Calculated properties

## SnNi₉Fe₂ (space group P4/mmm)
DFT (PBEsol) results
DOS within ~0.4 eV of EF: 0.833 states/eV per atom
spin polarization near EF: -41.48 %
maximum atom-resolved spin moment: 2.844 Bohr magnetons
MCA energy (positive for easy-axis anisotropy): 0.000 meV per atom
MAE density (easy axis if positive): -0.004 MJ/m³
orbital contribution to the magnetic moment of the most magnetic element: 0.052 Bohr magnetons

## Ga3InAlN5 (space group R3m)
DFT (PBEsol) results
V/N: 9.8 Å^3/atom

## AgY₂Mg (space group P4/mmm)
OFR2 results
V/N: 24.8 Å^3/atom

## graphite (C) (space group P6₃/mmc)
DFT-LDA results
V/N: 8.5 Å^3/atom
experiment: volume = 8.82 Å³/atom (diffraction)

## Ti6RuPd (space group Pm-3)
DFT (PBEsol) results
E_form: -0.32 eV/atom

## Au₃SiTe₄ (space group I4̄2m)
DFT (PBEsol) results
DOS within ~0.2 eV of EF: 0.476 states/eV per atom

## NbHf₂TiO₈ (space group Cm), +2.4% [001] uniaxial strain, lateral dimensions fixed
r2SCAN meta-GGA results
calculated band gap: 0.00 eV

## Ni₂PtGe₄ (space group R3̄m)
HSE06 hybrid DFT results
E_form: -0.33 eV/atom

## Ga₄V (space group Im3̄m), lattice fixed to that of MnGa₄
r2SCAN meta-GGA results
DOS within ~0.4 eV of EF: 0.580 states/eV per atom
spin polarization near EF: -12.91 %
maximum atom-resolved spin moment: 0.599 Bohr magnetons

## TaLi₇O₆ (space group R3), +1.5% shear, axes [112̄0] and [11̄00]
DFT (PBEsol) results
directionally averaged hole effective mass (harmonic mean): 1.147 m0
E_strained − E_unstrained: 0.326 meV per atom
shear stress σs: 0.759 GPa

## Ti₅TeS₃ (space group Cm), lattice fixed to that of Zr₅TeS₃
DFT-LDA results
calculated band gap: 0.00 eV

## PtCd₂O₄ (space group Cmmm), lattice fixed to that of Ca₂PtO₄
PBE0-1/3 results
remark: doubtful
calculated band gap: 3.51 eV

## Ga₄Zr₄TiHf (space group P4/m)
rVV10 results
calculated band gap: 0.00 eV

## TiAg₂BaSSe₃ (space group Cm)
HSE06 hybrid DFT results
strong optical absorption onset E_onset at 10 μm⁻¹: 2.066 eV
reflectivity at 589 nm: 27.77 %
refractive index at 589 nm: 3.132
extinction coefficient at 589 nm: 0.520
refractive index at 193 nm: 1.987
extinction coefficient at 193 nm: 1.312

## ZnMgO₂ (space group I4̄2d), under biaxial strain of -0.75% in the (001) plane
DFT-LDA results
calculated minimum direct energy gap: 2.160 eV
experiment: ZnMgO2 (alloy, P63mc): band gap = 4.5 eV (film)

## Ag2ZnGeSe3Te (space group Ama2)
DFT (PBEsol) results
V/N: 25.6 Å^3/atom

## BiZnCaSb (space group I4/mmm)
r²SCAN-L results
DOS within ~0.2 eV of EF: 0.140 states/eV per atom

## Cu₃V (space group Pm3̄m), lattice fixed to that of VIr₃
LDA (VWN) results
magnetization M: 0.74 μB per atom

## AlInPt₆ (space group P4/mmm)
PET-OMat-S (machine-learned potential) results
C44: 82.63 GPa
νH: 0.350
longitudinal sound velocity vl (polycrystalline): 4.045 km/s
transverse sound velocity vt of the polycrystalline aggregate: 1.941 km/s
Debye characteristic temperature from elastic data: 258.8 K

## KCl3 (space group R-3m)
evGW@r²SCAN results
calculated minimum direct energy gap: 7.417 eV

## InNiY (space group P6̄2m)
r2SCAN meta-GGA results
DOS within ~0.2 eV of EF: 0.752 states/eV per atom

## Ga₂Te₃ (space group I4₁md)
r2SCAN meta-GGA results
V/N: 35.7 Å^3/atom

## AuYTe₂ (space group P3̄m1)
AM05+U results
remark: doubtful: the cell is unstable against strain in DFT
C11: 82.75 GPa
C12: 44.33 GPa
C13: 51.05 GPa
C33: 109.8 GPa
C44: 2.18 GPa

## Ge₂Bi₂S₅, two-dimensional (2D) nanosheet
HSE06 hybrid DFT results
calculated band gap: 1.17 eV

## CdAl4Sb4Se (space group R3m)
HSE06 hybrid DFT results
V/N: 29.3 Å^3/atom

## Zn₂CoMn (space group I4/mmm), at 9 GPa
DFT-LDA results
V/N: 11.1 Å^3/atom

## AlFeNaH₆ (space group P312), under biaxial strain of +1.5% in the (0001) plane
HSE06 hybrid DFT results
calculated band gap: 3.47 eV

## Mo₅Ge₃ (space group I4/mcm), +0.75% uniaxial strain parallel to [001]
PET-OMAD-S (machine-learned potential) results
V/N: 14.8 Å^3/atom

## Zn₂GeAs₃ (space group Cm)
r2SCAN meta-GGA results
mean distance between the germanium site and the 4 closest atoms: 2.431 angstrom

## C₃₀H₁₂O₄ (space group P1̄), at 2 GPa
rVV10 results
longest C–X distance (X = first-shell neighbor): 1.457 angstrom
ΔV/V0: -8.765 %

## Ni₃YB₂ (space group P6/mmm), lattice fixed to that of YRh₃B₂
r²SCAN+rVV10 results
DOS within ~0.2 eV of EF: 0.616 states/eV per atom
maximum atom-resolved spin moment: 0.000 Bohr magnetons

## Nb2Sn3Te10 (space group C2/m)
HSE06+D3(BJ) results
calculated band gap: 0.00 eV